Q: What does B3LYP give for Li₂BiNbO₆ (space group Amm2) (-3% uniaxial strain along [010])?
A: The calculated smallest valence-to-conduction band gap at the same k-point is 2.107 eV.

Task: estimate the PBEsol0 result for CdHgSe2 (space group P-4m2) (-1% biaxial strain in the (001) plane).
Answer: calculated smallest valence-to-conduction band gap at the same k-point 0.881 eV

Task: estimate the PBE0@PBE result for thortveitite-type Mg2As2O7 (space group C2/m) (+2% biaxial strain in the (001) plane, other dimensions held).
Answer: calculated smallest valence-to-conduction band gap at the same k-point 5.478 eV

Q: What does LDA give for tungsten disulfide (space group P6₃/mmc) (-1.2% biaxial strain in the (0001) plane)?
A: The calculated smallest valence-to-conduction band gap at the same k-point is 2.058 eV.
In experiments on unstrained WS2 (P63/mmc), the smallest direct gap is 1.98 eV (300 K, A exciton transition energy, exciton binding not added).

Q: What does PBEsol give for AuInCo4Se8 (space group F-43m) (remark: doubtful: the gap is so narrow that the bands may be crossed or inverted)?
A: The calculated smallest valence-to-conduction band gap at the same k-point is 0.249 eV.

Q: What does mBJ give for GeHfO4 (space group Cmmm)?
A: The calculated smallest valence-to-conduction band gap at the same k-point is 3.224 eV.

Task: estimate the rSCAN result for Cs₃YBr₆ (space group Fm3̄m) (at 3 GPa).
Answer: calculated smallest valence-to-conduction band gap at the same k-point 4.881 eV

Task: estimate the HSE06 result for Li₅ScN₂Te (space group P4/mmm) (on the lattice of Li5GaN2Te).
Answer: calculated smallest valence-to-conduction band gap at the same k-point 1.229 eV

Q: What does r²SCAN give for HT-clinoenstatite magnesium metasilicate (+1.5% biaxial strain in the (001) plane)?
A: The calculated smallest valence-to-conduction band gap at the same k-point is 5.598 eV.
Measurements on unstrained MgSiO3 (enstatite, Pbca) find a band gap of 8.8 eV (300 K, normal-incidence specular reflectance).

Q: What does HSEsol give for ordered Ge₀.₁₂₅Si₀.₈₇₅ (space group P3m1)?
A: The calculated smallest valence-to-conduction band gap at the same k-point is 1.481 eV.

Q: What does HSE06 give for ordered PbS₀.₅Se₀.₅ (space group P2/m) (+1% biaxial strain in the (010) plane)?
A: The calculated smallest valence-to-conduction band gap at the same k-point is 0.752 eV.
Experiment gives unstrained PbS0.5Se0.5 (alloy, Fm-3m) a band gap of 0.33 eV (300 K).

Task: estimate the HSE06@PBE result for ZB indium phosphide (+2.4% shear strain between [110] and [001]).
Answer: calculated smallest valence-to-conduction band gap at the same k-point 0.992 eV
Experiment gives unstrained InP (zinc blende, F-43m) a band gap of 1.34 eV (300 K).

Task: estimate the HSE06 result for CSiO₄ (space group P3̄m1).
Answer: calculated smallest valence-to-conduction band gap at the same k-point 3.802 eV

Q: What does rSCAN give for KLiTa2O6 (space group Cmmm)?
A: The calculated smallest valence-to-conduction band gap at the same k-point is 2.845 eV.

Q: What does PBE+D3(BJ) give for ordered InP₀.₅As₀.₅ (space group R3m) (+2.4% biaxial strain in the (0001) plane, other dimensions held) (remark: doubtful: the gap is so narrow that the bands may be crossed or inverted)?
A: The calculated smallest valence-to-conduction band gap at the same k-point is 0.044 eV.

Q: What does WC give for an atomically thin sheet of BiSbI₆?
A: The calculated smallest valence-to-conduction band gap at the same k-point is 2.456 eV.